Within r2SCAN, the (1 0 0) face of Np₂Pt₂In intermetallic [P4/mbm, No. 127] (7.6 Å film) (remark: doubtful: it includes the strain energy of another functional's geometry) is found to have a surface energy of 1.36 J/m2.

C14 Laves phase Tc₂Sc(10-10) [P6₃/mmc, No. 194] (9.0 Å film) was studied in GAM, where its electron work function equals 3.44 eV.

Within r²SCAN+rVV10, the lithium platinum fluoride Li₂PtF₆ [P4₂/mnm, No. 136] is found to have a calculated largest eigenvalue gap in the neighborhood of the Fermi level of 3.088 eV and a calculated energy of the lowest unoccupied state relative to the highest occupied state of 3.088 eV.

A neutral Fe-on-Mn antisite in MnFeSi2 [P4/mmm] (32-atom cell, from the pure elements) was studied in r²SCAN+rVV10 (remark: doubtful: it includes the strain energy of another functional's geometry), where its E_f equals -0.27 eV.

As measured, undoped PbS0.5Se0.5 (alloy, Fm-3m) has a band gap of 0.33 eV (300 K). Within r²SCAN+rVV10, As_{S} (site 3 of 3) in ordered PbS₀.₅Se₀.₅ [Cm, No. 8] (11.1% As) is found to have a calculated largest eigenvalue gap in the neighborhood of the Fermi level of 0.420 eV and a calculated energy of the lowest unoccupied state relative to the highest occupied state of 0.000 eV.

Within r2SCAN, YLa₅P₂As₄ [C2/m, No. 12] is found to have a D(E) averaged from about 0.4 eV below to about 0.4 eV above EF of 0.086 states/eV per atom and a mixing enthalpy with respect to Immm La₃PAs₂ and Immm Y₃PAs₂ of 13.80 meV per atom.

The (10-10) face of Sc₄Au₃Sn intermetallic [R-3m, No. 166] (4.2 Å film) was studied in HSE06, where its D(E) averaged from about 0.2 eV below to about 0.2 eV above EF equals 0.737 states/eV per atom.

In_{Sc} in scandium tin telluride ScSnTe [P4/nmm, No. 129] (1 in 8) was studied in PBEsol, where its ΔE_sub equals 2.99 eV.

Ta_{Cu} in CuCNS [P6₃mc, No. 186] (1 in 8) was studied in PBEsol+SOC, where its total spin moment per cell equals 1.964 μB and its magnitude of the largest atomic orbital magnetic moment equals 0.113 μB.

Within optB88-vdW, Hf₃WAl₈ intermetallic [R3m, No. 160] is found to have a D(E) averaged from about 0.4 eV below to about 0.4 eV above EF of 0.484 states/eV per atom.

Within HSE06, W_{Mn} in rocksalt MnN (1 in 16) (remark: not the ground state) is found to have a total spin moment per cell of 57 μB and a highest spin moment of any atom of 3.769 μB.

Neutral Va_{Ta} (site 3 of 3) in titanium tantalum niobium carbide TiTa₃NbC₅ [Cm, No. 8] (30-atom cell, from the pure elements) was studied in PBEsol, where its E_f equals 5.20 eV.

MnRaSbF [P4/nmm, No. 129] was studied in HSE03 (remark: not the ground state), where its calculated band gap equals 0.00 eV.

Within PBEsol, a neutral Al vacancy (next to 6 Al and 6 Zr) in HfZr3Al2C2 [P3m1] (32-atom cell, from the pure elements) is found to have an E_f of 2.68 eV.

Neutral Te_{Se} (site 4 of 4) in Mo₃TiSe₄Te₄ [P3m1, No. 156] (36-atom cell) was studied in HSE06, where its calculated energy of the lowest unoccupied state relative to the highest occupied state equals 0.029 eV.

Within r²SCAN+D4, Cu_{Ga} in chalcopyrite GaAgSe₂ (1 in 8) (remark: doubtful: it includes the strain energy of another functional's geometry) is found to have a ΔE_sub of 2.18 eV.

Within PBEsol, WCo₃Al₂ intermetallic [P4/mmm, No. 123] is found to have an E_f of -0.41 eV atom⁻¹.

Within HSE06, a (001)-oriented film of Nb₂W intermetallic (about 10 Å thick, with Mo for the outermost Nb) is found to have an electron work function of 3.66 eV.

Within HISS, the (11-20) face of La₃ZnIn₂ intermetallic [P-3m1, No. 164] (8.1 Å film) is found to have a calculated band gap of 0.00 eV.

Within HSE06, a (100)-oriented film of barium palladium germanide BaPdGe₃ (about 9 Å thick, with Pt for the outermost Pd) is found to have a calculated band gap of 0.00 eV.

A (10-10) film of MgSc3In2 (about 9 Å thick ({211} on the underlying cubic axes), with Pb for the outermost In) was studied in PBEsol, where its calculated band gap equals 0.00 eV.

As_{Al} (next to 9 Al and 3 Mo) in MoAl₅ intermetallic [R-3c, No. 167] (1 in 40) was studied in r²SCAN+rVV10, where its D(E) averaged from about 0.4 eV below to about 0.4 eV above EF equals 0.274 states/eV per atom.

The (10-10) face of tin arsenide SnAs [P6₃/mmc, No. 194] (10.3 Å film) was studied in r2SCAN (remark: doubtful), where its D(E) averaged from about 0.2 eV below to about 0.2 eV above EF equals 0.399 states/eV per atom.

Within PBEsol, the (11-20) face of RuPt intermetallic [R-3m, No. 166] (4.1 Å film) is found to have a D(E) averaged from about 0.2 eV below to about 0.2 eV above EF of 1.828 states/eV per atom.

Within HSE06, Ru2CoNiAl4 [Cmmm] (remark: doubtful: it includes the strain energy of another functional's geometry) is found to have a mixing enthalpy with respect to P4/mmm RuCoAl₂ and P4/mmm RuNiAl₂ of -5.593 meV per atom.

Within PBEsol, the (1 0 1) face of NbPt₃Al₂ intermetallic [P4/mmm, No. 123] (13.7 Å film) is found to have a surface energy of 2.15 J/m2.

Within HSE06, the (1 1 0) face of RhCoZnSn intermetallic [F-43m, No. 216] (6.4 Å film) (remark: doubtful: it includes the strain energy of another functional's geometry) is found to have a surface energy of 1.12 J/m2.

Au_{Ru} in ruthenium iron iridium silicide RuFeIrSi [F-43m, No. 216] (25% Au) was studied in PBEsol+DMFT, where its largest long-lived d-shell local moment in the paramagnetic state equals 2.716 μB and its maximum instantaneous local moment of a d shell equals 2.874 μB.

Within WC, Ge substituting for O in rock-salt CaO [Fm-3m] (12.5% Ge) is found to have a total spin moment per cell of 2 μB and a highest spin moment of any atom of 1.362 μB.

Within r2SCAN, the (11-20) face of indium tin antimonide InSnSb [P6₃mc, No. 186] (6.4 Å film) is found to have an ionization potential of 4.23 eV.

Within HSE06, Sr5N2Se2 [C2/m] is found to have a calculated minimum vertical band gap of 1.690 eV.

The (1 0 0) face of Pd₂Ni intermetallic [I4/mmm, No. 139] (6.8 Å film) was studied in HSEsol, where its electron work function equals 4.32 eV.